Computed values

DD-r2SCANH with spin-orbit coupling gives CsAu$_3$Se$_2$ in P-3m1 a calculated band gap of 2.90 eV.
r2SCAN+rVV10 predicts that PdICl in P3m1 has a calculated band gap of 0.65 eV.
HSE06 predicts that Rb3HgF5 in P4/mmm has a calculated band gap of 3.32 eV.
HSE06 predicts that SrGe$_2$O$_5$ in P-1 has a calculated band gap of 4.34 eV.
r2SCAN+U gives KMn3O4 in I-4 a calculated band gap of 1.27 eV.
r2SCAN+U gives NiHfO$_3$ in R-3 a calculated band gap of 4.11 eV.
DD-RSH-CAM with spin-orbit coupling gives hafnium disulfide in P6$_3$mc a calculated band gap of 2.18 eV. Experiment gives HfS2 (1T layered, P-3m1) a band gap of 2.0 eV.
HSE06 gives double perovskite Ba2CoWO6 a calculated band gap of 3.50 eV. In the lab, it shows a band gap of 2.46 eV (powder, diffuse reflectance).
r2SCAN gives KPt$_2$ScO$_6$ in P-31m a calculated band gap of 2.38 eV.
HSEsol predicts that Na$_2$CuP in Cmcm has a calculated band gap of 1.25 eV.
HSE06 gives LiCdI$_3$ in P-3m1 a calculated band gap of 2.24 eV.
r2SCAN gives TlICl$_4$ in P-1 a calculated band gap of 1.51 eV.